Computed values

Formula & Symmetry & System & Functional & Remark & Result & expt. \\
\hline
SrSeF6 & C2/m & - & PBEsol & doubtful & density 3.013 g/cm³; lattice constant a 10.32 Å; lattice constant c 5.977 Å & - \\
orthorhombic CaLaNiCu & Amm2 & - & HSE06 & without LO-TO splitting & top optical phonon 179 cm⁻¹ & - \\
monoclinic In$_{2}$O$_{3}$ & C2/m & [100] axis strained uniaxially by -3% & r2SCAN+D4 & - & energy relative to the unstrained cell 4.075 meV/atom; uniaxial stress, positive in tension -3.531 GPa & - \\
hexagonal TiNiGe & P$\bar{6}$m2 & - & r2SCAN+rVV10 & - & energy of formation -0.63 eV per atom & - \\
1T-SiTe2 & P-3m1 & +1.2% biaxial strain in the (0001) plane & M06-SX & - & density of states within about 0.2 eV of the Fermi level 0.271 states/eV per atom; mean Fermi velocity 6.348 10⁵ m/s & - \\
cubic Cu$_{6}$SnWSe$_{8}$ & F$\bar{4}$3m & - & r2SCAN & - & energy of formation -0.37 eV per atom & - \\
hexagonal NaTlSe$_{2}$ & P$\bar{6}$m2 & - & PET-OMAD-S (machine-learned potential) & - & energy of formation -0.49 eV per atom & - \\
cubic Ru$_{3}$IrGa$_{4}$ & Im$\bar{3}$m & - & PBEsol & - & energy of formation -0.36 eV per atom & - \\
tetragonal NaF & I4/mmm & - & r2SCAN+rVV10 & - & calculated smallest direct gap 5.949 eV & NaF (Fm-3m): band gap = 11.5 eV \\
tetragonal Zn$_{2}$Pt$_{5}$Cu & I4/mmm & - & r2SCAN & - & resistivity at 300 K 11.2 μΩ cm & - \\
SrCa4CdSe6 & C2/m & -1.2% biaxial strain in the (010) plane & r2SCAN & - & volume 26.0 Å³ per atom & - \\
cubic Na3Sb & Fm-3m & - & PBEsol & without LO-TO splitting & top optical phonon 167 cm⁻¹ & - \\
trigonal Ba$_{2}$SrTi$_{3}$O$_{9}$ & P3m1 & - & rigid-ion Morse (force field) & doubtful & lowest optical phonon at the zone centre (negative if imaginary) 119.7 cm⁻¹ & - \\
cubic LiNbOsPb & F$\bar{4}$3m & - & mBEEF & - & hole mass (harmonic mean over directions) 0.466 m_e & - \\
RbBiTe2 & R-3m & - & PBEsol & - & elastic constant C13 19.68 GPa; elastic constant C33 44.60 GPa; elastic constant C44 18.87 GPa; Poisson's ratio (Hill average) 0.270; longitudinal speed of sound in a polycrystal 2.821 km/s; transverse speed of sound in a polycrystal 1.583 km/s & - \\
Mg6NPAs2 & Fm-3m & - & PBEsol & - & hole mass (harmonic mean over directions) 0.150 m_e; shear modulus (Hill average) 37.38 GPa; Young's modulus (Hill average) 95.39 GPa; elastic constant C11 155.3 GPa; elastic constant C12 28.89 GPa & - \\
tetragonal BeAl$_{2}$Te$_{4}$ & I$\bar{4}$ & - & r2SCAN+rVV10 & - & volume 28.7 Å³ per atom & - \\
rhombohedral In$_{3}$Ga$_{2}$Al$_{2}$Sb$_{7}$ & R3m & - & PET-OMat-S+D3(BJ) (machine-learned potential) & - & elastic constant C44 18.54 GPa; Poisson's ratio (Hill average) 0.296; Vickers hardness (empirical estimate) 3.173 GPa; longitudinal speed of sound in a polycrystal 3.721 km/s; transverse speed of sound in a polycrystal 2.004 km/s; elastic Debye temperature 210.9 K & - \\
orthorhombic EuMg$_{2}$Au & Cmcm & - & r2SCAN & - & density of states within about 0.4 eV of the Fermi level 1.583 states/eV per atom; spin polarisation near the Fermi level 69.18 %; largest spin moment on one atom 6.909 μB & - \\
TaTi2AlB8 & P6/mmm & - & AM05 & - & density of states within about 0.4 eV of the Fermi level 0.205 states/eV per atom & - \\
rhombohedral In$_{3}$Al$_{4}$As$_{7}$ & R3m & - & mBEEF & - & calculated smallest direct gap 1.166 eV & - \\
orthorhombic La$_{2}$WN$_{4}$ & Fddd & - & r2SCAN & - & mean electron mass 0.44 electron masses & - \\
TaNbC & P31m & - & r2SCAN & - & density of states within about 0.2 eV of the Fermi level 0.357 states/eV per atom & - \\
orthorhombic HfS$_{2}$ & Pbcn & - & r2SCAN & - & density 6.107 g/cm³; mean distance to the nearest neighbour 2.507 Å; lattice constant a 5.743 Å; lattice constant b 7.224 Å; lattice constant c 6.360 Å; mean distance from Hf to its 6 nearest neighbours 2.540 Å & HfS2 (P-3m1): density = 6.03 g/cm³ \\